DFT results

According to HSE06, La9CSb5O4 in P4/n has a computed band gap of 0.0 eV.

As measured, LiNiPO4 (Pnma) has an optical gap of 5.1 eV (powder, main absorption edge in diffuse reflectance). According to HSE06, lithium nickel phosphate in Pnma has a computed band gap of 5.5 eV.

At the r2SCAN level, ZnZr2F11 in C2/c shows a computed band gap of 0.9 eV.

According to r2SCAN, Sc5IrAu4 in P4/mmm has a computed band gap of 0.0 eV.

At the HSE06 level, Na2Nb2(P2O7)3 in P63/m shows a computed band gap of 4.3 eV.

At the HSE06 level, C9H13NO3S2 in Pmn21 shows a computed band gap of 4.5 eV.

At the r2SCAN level, RbBS2O8 in P4/ncc shows a computed band gap of 7.2 eV.

According to r2SCAN+rVV10, C26H36N2O2 in P-1 has a computed band gap of 3.8 eV.

According to r2SCAN, SrGdFe4C4 in P4/mmm has a computed band gap of 0.0 eV.

According to r2SCAN, NiPdCuAu in I-4m2 has a computed band gap of 0.0 eV.

According to HSE06, VS4I in P-1 has a computed band gap of 0.0 eV.

At the HSE06 level, C5H9N3S in P-1 shows a computed band gap of 3.5 eV.

According to HSE06, NaCr2AmO8 in I-4m2 has a computed band gap of 2.3 eV.

According to HSE06, RbCu(BF4)2 in R-3 has a computed band gap of 4.3 eV.

According to HSE06, Li4Ca3Mn2N6 in C2/m has a computed band gap of 1.2 eV.

At the HSE06 level, ScNiCuSn in F-43m shows a computed band gap of 0.0 eV.

According to HSE06, Li2PaSe3 in Immm has a computed band gap of 2.1 eV.

At the HSE06 level, LiRu2O4 in Pnma shows a computed band gap of 0.0 eV.

At the r2SCAN level, Sc5TaCo6 in Immm shows a computed band gap of 0.0 eV.

In the lab, TlScS2 (P63/mmc) shows a band gap of 1.51 eV (optical). According to r2SCAN, TlScS2 in R-3m has a computed band gap of 1.1 eV.

According to HSE06, Y3ScS6 in Pnnm has a computed band gap of 1.4 eV.

At the HSE06 level, Ra2CoNbO6 in I4/mmm shows a computed band gap of 2.5 eV.

At the r2SCAN level, AcTc2O8I in P-3m1 shows a computed band gap of 1.7 eV.

At the r2SCAN+rVV10 level, Ta2PdSe4S2 in C2/m shows a computed band gap of 0.0 eV.

According to r2SCAN, Hf3Cu4Ge2 in P-62m has a computed band gap of 0.0 eV.

According to HSE06, Ba4Fe3O10 in I4/mmm has a computed band gap of 0.0 eV.

At the HSE06 level, Sr2InBi2 in Cmc21 shows a computed band gap of 0.0 eV.

According to HSE06, Ce3NbO4S3 in Pbam has a computed band gap of 2.8 eV.

According to r2SCAN, W2Ni8Pt in C2/m has a computed band gap of 0.0 eV.

At the HSE06 level, CaLaAgTeSe2 in Cmcm shows a computed band gap of 1.8 eV.

At the HSE06 level, Tl3(SO4)F in P-43m shows a computed band gap of 3.4 eV.

According to HSE06, Cs2AgBaCl5 in Cmc21 has a computed band gap of 4.5 eV.